First-principles data

Task: estimate the DFT-r2SCAN result for Ba₂MnO₃ (C2/c).
Answer: volume 17 A^3/atom
As measured, Ba2MnO3 (Cc) has a volume of 17.88 Å³/atom (diffraction).

Task: estimate the DFT-r2SCAN result for Tb₂NiB₁₀ (Pbam).
Answer: E_f -0.6 eV atom⁻¹

Q: What does derived from G0W0@HSE06 give for pyrite-type RuS2 (Pa-3)?
A: The G0W0 correction to the HSE06 band gap is -0.34 eV.

Task: estimate the r2SCAN+rVV10 result for cubic barium stannate (Pm-3m).
Answer: calculated bandgap 1.7 eV
When it is measured, the band gap is 3.0 eV (perovskite, approximate).